First-principles data

magnesium sulfide (MgS) (space group P63/mmc) / r2SCAN+rVV10 / volume: 20.9 Å³/atom; vs measured: MgS (Fm-3m): volume 17.61 Å³/atom (diffraction)
ytterbium osmium rhodium boride (Yb2OsRh3B4) (space group C2), ISPIN = 1 / r2SCAN meta-GGA / volume: 14.3 Å³/atom
Bi2 F3 Mn1 O3 (space group P-1) / r2SCAN+rVV10 / volume: 13.4 Å³/atom
chromium tantalum fluoride (CrTaF7) (space group Imma) / r2SCAN+rVV10 / volume: 15.7 Å³/atom